First-principles data

InGaBAlP4 (Pm); PBEsol0; calculated band gap: 1.98 eV
IrO2 (P42/mnm), neutral O vacancy, 24-atom cell, O-rich; PBEsol; formation enthalpy: 3.60 eV
cubic Mg$_{3}$Pt$_{2}$Al (No. 227), Cu$_\text{Pt}$ center, 1 in 8; PET-OMat-S (machine-learned potential); ΔE$_{sub}$: 1.85 eV
chromatite (CaCrO$_{4}$); SevenNet-0 (machine-learned potential); volume: 14.3 A^3/atom; vs experiment: volume 13.89 Å³/atom (diffraction)
HfZrC2 (R-3m), (11-20) surface, 4.9 Å film; PET-MAD-S 1.6 (machine-learned potential); E$_{surf}$: 3.72 J m-2
GaSn, film, in (100) orientation,, about 11 Å thick, with Ge for the outermost Sn; PBE; calculated band gap: 0.00 eV
monoclinic HfTi$_{5}$N$_{6}$ (No. 10), V$_\text{N}^{×}$ center (site 3 of 4), 24-atom cell; PBEsol; density of states within about 0.4 eV of the Fermi energy: 0.402 states/eV per atom
PdPt3 (Pm-3m); PBE; volume: 15.5 A^3/atom
fcc Au, H$_\text{i}^{×}$ center, 27-atom cell, from the pure elements; r2SCAN+D3(BJ) (remark: doubtful: it includes the strain energy of another functional's geometry); formation enthalpy: 0.83 eV
2-MnP$_{4}$ (No. 2), (010) face, 16.3 Å film; PBE (remark: doubtful); E$_{vac}$ − E$_{F}$: 5.15 eV
trigonal ScCu$_{2}$InO$_{4}$ (No. 164); LDA; conduction-band effective mass: 0.51 m₀
Pt$_{2}$Pd$_{2}$Se$_{4}$Te$_{3}$S, 2D sheet; PBE0@PBE; calculated band gap: 2.73 eV